Simulation summary

TaNiTe5 [Cmcm]
functional: r2SCAN+rVV10
remark: doubtful
density of states within about 0.4 eV of the Fermi energy: 0.302 states/eV per atom

HfTiTl4Al6 [Pmm2]
functional: r²SCAN
density of states within about 0.4 eV of the Fermi energy: 0.436 states/eV per atom
E − E(I-42m ordering): -0.868 meV per atom

Ba2AgAuIn [Pmmm]
functional: SCAN+rVV10
density of states within about 0.4 eV of the Fermi energy: 0.592 states/eV per atom

MnRh2Ga4 [P4/mmm]
functional: BEEF-vdW
density of states within about 0.4 eV of the Fermi energy: 0.509 states/eV per atom
maximum site-projected spin moment: 2.777 μ_B

GdSn3 [P4/mmm], -1% strain applied along the [110] axis
functional: PBEsol
density of states within about 0.4 eV of the Fermi energy: 0.858 states/eV per atom
maximum site-projected spin moment: 6.952 μ_B
total energy per atom referenced to zero strain: 0.476 meV per atom
σ_uniaxial (tensile > 0): -0.683 GPa

ordered Mg0.5Cd0.5Zn2Rh4Sn [I4/mmm]
functional: LDA
density of states within about 0.4 eV of the Fermi energy: 0.376 states/eV per atom

NbTa5Mo6 [Immm], at 6 GPa
functional: HSE12s
density of states within about 0.4 eV of the Fermi energy: 0.637 states/eV per atom

NpGa3 [P4/mmm], +0.75% strain applied along the [110] axis
functional: HSE06
remark: not the ground state
density of states within about 0.4 eV of the Fermi energy: 0.335 states/eV per atom
maximum site-projected spin moment: 3.525 μ_B
lab value: unstrained NpGa3 (Pm-3m): ordered moment = 1.5 μB (for Np, Mössbauer spectroscopy)

Nb3VS6Se2 [P3m1]
functional: rVV10
density of states within about 0.4 eV of the Fermi energy: 0.625 states/eV per atom
maximum site-projected spin moment: 0.899 μ_B

Au2SnBi [P3m1]
functional: r²SCAN
density of states within about 0.4 eV of the Fermi energy: 0.389 states/eV per atom

Pd12AuSn3 [P4/mmm], +1% strain applied along the [001] axis
functional: SOGGA
density of states within about 0.4 eV of the Fermi energy: 0.732 states/eV per atom
total energy per atom referenced to zero strain: 0.411 meV per atom
σ_uniaxial (tensile > 0): 1.019 GPa

Mn6SiC2F6 [P-31m]
functional: r2SCAN+rVV10
density of states within about 0.4 eV of the Fermi energy: 0.170 states/eV per atom
spin polarization near EF: 69.74 %
maximum site-projected spin moment: 4.027 μ_B